Computed values

Compound & Space group & Case & Functional & Remark & Result & observed \\
\hline
HfZr$_2$VS$_8$ & P3m1 & - & rev-vdW-DF2 & - & largest atomic spin magnetic moment 1.149 μB & - \\
ordered Na$_2$S$_{0.5}$Se$_{0.5}$ & P4/mmm & - & PBE0@PBE & - & computed energy gap 3.88 eV & - \\
MgTiO3 & R-3c & at 3 GPa & rigid-ion Morse (force field) & - & atomic volume 10.2 Å³ per atom & MgTiO3 (R-3) at ambient pressure: volume = 10.26 Å³/atom (diffraction) \\
PtNi$_5$ & Pmmm & -1% uniaxial strain along [001] & MEAM (force field) & - & E(ε) − E(0) 0.818 meV/atom; applied uniaxial stress (σ > 0 for tension) -2.290 GPa & - \\
ordered Mg$_{0.5}$Cd$_{0.25}$Zn$_{0.25}$O & C2/m & - & MACE-MPA-0 (machine-learned potential) & - & atomic volume 10.8 Å³ per atom & - \\
Y2ScAlO6 & P4/mmm & - & PW91 & - & computed energy gap 2.45 eV & - \\
GdGa$_2$AlO$_6$ & R3 & -1.5% uniaxial strain along [0001] & MACE-MPA-0 (machine-learned potential) & - & atomic volume 10.6 Å³ per atom & - \\
Ta$_3$Ga$_2$ & P4/mbm & -1% biaxial strain in the (110) plane & GGA-PBE & - & relative change in the (110) interplanar spacing 0.771 % & - \\
Cs$_2$LiInCl$_6$ & Fm$\bar{3}$m & - & PET-OMAD-S+D3(BJ) (machine-learned potential) & without LO-TO splitting & ω$_{max}$(Γ) 293 cm^-1 & Cs2LiInCl6 (R-3m): highest zone-centre phonon = 321 cm⁻¹ (powder, Raman) \\
orthorhombic-I hafnium oxide & - & - & GGA-PBE & doubtful: it includes the strain energy of another functional's geometry & ΔE$_f$ -3.61 eV per atom & HfO2 (phase not stated): formation enthalpy = -1145 kJ/mol, or -3.956 eV/atom (298 K) \\
alpha-cobalt & P6$_3$/mmc & -2% biaxial strain in the (0001) plane & MEAM (force field) & - & atomic volume 10.8 Å³ per atom & unstrained Co (P63/mmc): volume = 11.08 Å³/atom (diffraction) \\
HfZrTi2O8 & Pm & -1% uniaxial strain along [001] & GGA-PBE & - & atomic volume 19.0 Å³ per atom & - \\